Simulation summary

InN (F-43m), -3% biaxial strain in the (001) plane by DFT-r2SCAN => cell volume per atom 15.2 Å³/atom; vs observed: unstrained InN (P63mc): volume = 15.39 Å³/atom (diffraction)